- SnGeSb4Te8 (space group R-3m, No. 166), at 1.5 GPa: LDA volume 29.5 Å³ per atom
- SrSi6N8 (space group Imm2, No. 44), -1.5% uniaxial strain along [001]: PBEsol theoretical smallest direct gap 3.545 eV
- willemite-II silicon nitride (space group I-43d, No. 220), +2% uniaxial strain along [001]: PBE0@PBE theoretical smallest direct gap 6.407 eV; vs lab value: unstrained Si3N4 (c (cubic), Fd-3m): band gap = 4.8 eV
- rock-salt BaSe (space group Fm-3m): r2SCAN volume 36.7 Å³ per atom; vs lab value: volume = 35.94 Å³/atom (diffraction)
- gamma-copper iodide: GW (G0W0 from PBEsol) theoretical band gap 1.91 eV; vs lab value: band gap = 3.1 eV (approximate value)
- CrWCN (space group P3m1, No. 156): PBEsol (remark: without LO-TO splitting) highest zone-center phonon 726 cm⁻¹
- VZrSe4, sheet, +1.2% biaxial strain in its plane: HSE06 theoretical band gap 0.00 eV
- delafossite copper indium oxide (space group R-3m, No. 166): GW (G0W0 from PBE) theoretical band gap 1.28 eV